DFT results

Compound	Symmetry	System	Method	Remark	Cell volume per atom [Å3/atom]	measured
Ru	Im-3m	-	MS2	-	14	Ru (P63/mmc): volume 13.57 Å³/atom (diffraction)
AgCu2In5	Cm	-	HSE06 hybrid DFT	-	21	-
Mo₂V₇	C2/m	at 6 gigapascals	r2SCAN meta-GGA	-	13	-
Ni₃IrV₄	R3̄m	-	MACE-MPA-0 (machine-learned potential)	-	13	-
YCa₃NP₂	Immm	-	r2SCAN meta-GGA	-	22	-
NiCo₂Fe₅	I4/mmm	biaxial ε∥ = +1%, (001) plane	DFT (PBEsol)	-	11	-
C₁₈H₁₂ClN₃O₃	P1̄	-	rVV10	-	10	volume 10.51 Å³/atom (293 K, diffraction)
TaNbWMo	F-43m	-	r2SCAN meta-GGA	-	17	-
Ge₆SiC	P3m1	-	r2SCAN meta-GGA	-	20	-
BiCd₂AcO₆	R3	-	MACE-MPA-0 (machine-learned potential)	-	16	-
Cr₂Nb₂TaN₅	Imm2	at 15 gigapascals	DFT (PBEsol)	-	9	-
GaAu₄Ca₂Ge₃	P4̄m2	[001] axis strained uniaxially by +0.5%	PET-OMat-S (machine-learned potential)	-	21	-
CoPt₄CrP	P4/mmm	-	DFT (PBEsol)	doubtful	14	-
TaRu7	Fm-3m	-	GFN1-xTB (tight binding)	-	14	-
Ca2Ni4AgBi3	P-4m2	-	r2SCAN meta-GGA	-	21	-
Cu₃SrBa₂As₃	R32	R32 ordered phase, 42% dissimilar pairs	PET-OMat-S (machine-learned potential)	-	25	-
Nb₁₂TiTa₂	I4/m	[001] axis strained uniaxially by -1.5%	HSE06 hybrid DFT	-	18	-
InNb₃	Pm3̄n	[110] axis strained uniaxially by +1.5%	r2SCAN meta-GGA	-	19	unstrained InNb3 (Pm-3n): volume 18.64 Å³/atom (diffraction)
BaSi₇P₁₀	P1	biaxial ε∥ = -0.8%, (001) plane	DFT (PBEsol)	-	20	-
AlLiAg₂Sc₄	R3̄m	-	PET-OMat-S (machine-learned potential)	-	20	-
BiCa₄Se₂Cl	I4/mmm	-	MACE-MPA-0 (machine-learned potential)	-	29	-
9R-zinc sulfide	-	-	DFT (PBEsol)	-	19	ZnS (P63mc): volume 19.81 Å³/atom (diffraction)
Ti6Al2O	P-3m1	-	DFT (PBEsol)	-	15	-
Ru₂CeKO₆	P4/mmm	-	DFT (PBEsol)	-	12	-
MnCaO₂	P4/mmm	magnetic configuration: parallel	DFT (PBEsol)	-	12	-
C2HgN2	I-42d	-	rev-vdW-DF2	doubtful: it relaxed to a cell whose proportions differ from the given one's by over 8%	22	volume 20.64 Å³/atom (diffraction)
C40 tantalum disilicide	-	-	MS0	-	14	volume 14.47 Å³/atom (diffraction)
Be₃Cd₂Te₅	I4̄m2	-	r2SCAN meta-GGA	-	27	-
MgCa₄Sr	P4/mmm	-	DFT-LDA	-	37	-
TlZnN₃O₆	R3	-	SevenNet-l3i5 (machine-learned potential)	-	14	-
AlGaSSe2	P43	-	DFT (PBEsol)	-	27	-
In₂Os	Fddd	-	SOGGA11-X	-	18	-